First-principles data

- fergusonite YTaO4 [C2/c]: DFT (PBEsol) density 7.641 g/cm3, average nearest-neighbor distance 1.966 Å, a 6.937 Å, lattice constant b 10.90 Å, cell parameter along the c axis 5.042 Å, conventional-cell β 130.4 ° [observed: b = 10.922 Å (powder X-ray diffraction, on the paper's own axes); YTaO4 (phase not stated): density 7.5 g/cm³ (Nb-activated phosphor)]
- TiCo2Ta [P4/mmm]: DFT (PBE) (remark: not the ground state; doubtful: it includes the strain energy of another functional's geometry) ΔE_f -0.2 eV atom⁻¹
- hcp Rh [P63/mmc], +2.4% uniaxial strain along [11-20], other dimensions held: GFN1-xTB (tight binding) (remark: without LO-TO splitting) maximum zone-center phonon frequency (no LO-TO splitting) 170 cm⁻¹
- Li2Be2GeS [P4mm]: SevenNet-0 (machine-learned potential) (remark: without LO-TO splitting) maximum zone-center phonon frequency (no LO-TO splitting) 401 cm⁻¹
- hcp Pd [P63/mmc], at 4.5 GPa: SCAN volume per atom 15 Å³ per atom [observed: Pd (Fm-3m) at ambient pressure: volume 14.75 Å³/atom (diffraction)]
- Zr2VCN2 [P3m1]: DFT (PBE) electronic density of states near the Fermi level (within about 0.2 eV) 0.414 states/eV per atom, direction-averaged ω_p 4.165 eV, ω_p (basal plane) 4.392 eV, intraband plasma energy for polarisation parallel to the c axis 3.670 eV, direction-averaged ρλ 12.59 10⁻¹⁶ Ω m², ab-plane ρ × λ 10.99 10⁻¹⁶ Ω m²
- LaIr5 [P6/mmm]: PET-OMat-S (machine-learned potential) ΔE_f -0.3 eV atom⁻¹
- ScSbO4 [Cmmm], +1.8% shear strain between [001] and [010]: mBJ calculated bandgap 3.0 eV